Calculated properties

With HSE06, we obtain for Cs2TiW3O12 in R-3m a theoretical band gap of 3.86 eV. As measured, CsTi0.5W1.5O6 (alloy, Fd-3m) has a band gap of 3.5 eV (diffuse reflectance).

With HSE06, we obtain for PbNd2Si2S8 in Cc (remark: 4f levels left out) a theoretical band gap of 3.15 eV.